First-principles data

ordered In$_{0.6}$Al$_{0.4}$P [#119], -1% biaxial strain parallel to (001); DFT-PBEsol (remark: without LO-TO splitting); ω$_{max}$(Γ): 430 cm^-1
NbW$_2$ [#65], in the W$_2$Re lattice; DFT-r2SCAN (remark: without LO-TO splitting); ω$_{max}$(Γ): 289 cm^-1
tetragonal molybdenum digermanide, +3% [001]/[100] shear strain; DFT-PBEsol (remark: without LO-TO splitting); ω$_{max}$(Γ): 265 cm^-1
PdSn$_2$ [#140]; DFT-HSE06 (remark: without LO-TO splitting); ω$_{max}$(Γ): 183 cm^-1
delafossite CuAlO2 [R-3m]; r2SCAN+D4 (remark: without LO-TO splitting); ω$_{max}$(Γ): 780 cm^-1 [measured: highest zone-centre phonon = 767 cm⁻¹ (delafossite, powder, Raman spectroscopy)]
Cs3KAu2AsP [Pm], +2% biaxial strain in the (001) plane; DFT-r2SCAN (remark: without LO-TO splitting); ω$_{max}$(Γ): 287 cm^-1
BeSe$_4$TeZn$_4$ [#8]; DFT-PBEsol (remark: without LO-TO splitting); ω$_{max}$(Γ): 472 cm^-1
AlC$_2$Nb$_2$Zr [#194]; DFT-PBEsol (remark: without LO-TO splitting); ω$_{max}$(Γ): 639 cm^-1
Pb2H2O2ClBr [P3m1]; DFT-r2SCAN (remark: without LO-TO splitting); ω$_{max}$(Γ): 3727 cm^-1
ordered Sn$_{0.125}$Si$_{0.375}$Ge$_{0.5}$ [#156], pressurized to 1.5 GPa; DFT-HSE06 (remark: without LO-TO splitting); ω$_{max}$(Γ): 476 cm^-1
ZrAuAl [P63/mmc], -1.5% uniaxial strain along [11-20]; HSEsol (remark: without LO-TO splitting); ω$_{max}$(Γ): 356 cm^-1
N$_2$Zr$_3$ [#166], in the Ti$_3$N$_2$ lattice; DFT-PBEsol (remark: without LO-TO splitting); ω$_{max}$(Γ): 727 cm^-1
wurtzite CdTe [P63mc], at 8 GPa; DFT-PBEsol (remark: without LO-TO splitting); ω$_{max}$(Γ): 185 cm^-1 [measured: CdTe (F-43m) at ambient pressure: highest zone-centre phonon = 141 cm⁻¹ (Raman scattering)]
zinc blende boron arsenide, +5.4% [110]/[001] shear strain; DFT-PBEsol (remark: without LO-TO splitting); ω$_{max}$(Γ): 715 cm^-1 [measured: unstrained BAs (zinc blende, F-43m): highest zone-centre phonon = 698 cm⁻¹ (single crystal, 294 K, Raman spectroscopy)]
MgO (magnesia) [#160]; DFT-r2SCAN (remark: without LO-TO splitting); ω$_{max}$(Γ): 625 cm^-1 [measured: MgO (rocksalt, Fm-3m): highest zone-centre phonon = 396 cm⁻¹ (single crystal, 300 K, infrared spectroscopic ellipsometry)]
Cd$_2$SSe$_3$Sn$_2$ [#160]; MACE-MPA-0 (machine-learned potential) (remark: without LO-TO splitting); ω$_{max}$(Γ): 203 cm^-1